Calculations on MnGeSe4 [P2/m, monoclinic] (magnetic ordering: ferromagnetic) with DFT-LDA yield a total magnetic moment per atom of 0.43 μB/atom. With DFT-LDA, we obtain for inverse Heusler Mn2CoGe (under biaxial strain of -1.5% in the (001) plane) a total magnetic moment per atom of 0.75 μB/atom. Measurements on unstrained Mn2CoGe (F-43m) find a saturation moment per atom of 0.7475 μB (polycrystal, 5 K, SQUID). Calculations on Fe6GaGe [P4/mmm, tetragonal] (under biaxial strain of +1.5% in the (001) plane) with DFT (PBEsol) yield a total magnetic moment per atom of 1.67 μB/atom. With DFT-LDA, we obtain for MgMnTeO6 [P312, trigonal] (remark: not the ground state) a total magnetic moment per atom of 0.33 μB/atom. With MS-PBEl, we obtain for KSmS2 [R-3m, rhombohedral] a total magnetic moment per atom of 1.25 μB/atom. Calculations on cesium manganese bromide [Pm-3m, cubic] (keeping the CsMnCl3 lattice) with hybrid DFT (HSE06) yield a total magnetic moment per atom of 0.00 μB/atom. With DFT (r2SCAN), we obtain for Hf2CoIn [P4/mmm, tetragonal] a total magnetic moment per atom of 0.34 μB/atom. With DFT (r2SCAN), we obtain for Ba2SrRuO6 [Fm-3m, cubic] a total magnetic moment per atom of 0.20 μB/atom. With DFT (r2SCAN), we obtain for Ir3Ni4 [Imm2] a total magnetic moment per atom of 0.49 μB/atom. With MS0, we obtain for cobalt pyrophosphate [C2/m, monoclinic] a total magnetic moment per atom of 0.55 μB/atom. Calculations on TiCoNiAl [F-43m, cubic] with PBEsol+SOC (remark: doubtful) yield a total magnetic moment per atom of 0.18 μB/atom. With hybrid DFT (HSE06), we obtain for Mg2VO3 [C2/m, monoclinic] a total magnetic moment per atom of 0.00 μB/atom. Calculations on Pt5NiAg4 [P4/mmm, tetragonal] (keeping the Pt5NiZn4 lattice) with BEEF-vdW yield a total magnetic moment per atom of 0.15 μB/atom. With DFT (r2SCAN), we obtain for Rb2VBr2I4 [I4/mmm, tetragonal] a total magnetic moment per atom of 0.11 μB/atom. With hybrid DFT (HSE06), we obtain for NiGaF5 [Immm, orthorhombic] (keeping the ZnGaF5 lattice) a total magnetic moment per atom of 0.29 μB/atom. Calculations on Ti2Cu3Ni [Cmmm, orthorhombic] (keeping the Ti2Cu3Al lattice) with hybrid DFT (HSE06) yield a total magnetic moment per atom of 0.51 μB/atom.